{"compound": "indium gallium nitride (InGa₂N₃)", "space_group": "Cmc2₁", "system": "(100) facet, 5.0 Å film", "method": "PBE+D3(BJ)", "calculated E_g (direct) [eV]": 1.157}
{"compound": "GeTiO3", "space_group": "R-3", "system": "sheet, 2 layers", "method": "GLLB-SC", "calculated E_g (direct) [eV]": 2.874}
{"compound": "CdCl2", "space_group": "P-4m2", "system": "sheet, 3 layers", "method": "r²SCAN+rVV10", "remark": "doubtful: the cell may not be fully relaxed", "calculated E_g (direct) [eV]": 3.709, "observed": "bulk CdCl2 (R-3m): band gap = 6.4 eV (single crystal, near-normal-incidence reflectance)"}
{"compound": "β-BaCu₂S₂(100)", "system": "5.8 Å film", "method": "DFT (PBEsol)", "remark": "doubtful: the gap is so narrow that the bands may be crossed or inverted", "calculated E_g (direct) [eV]": 0.030, "observed": "bulk BaCu2S2 (α, Pnma): band gap = 2.3 eV"}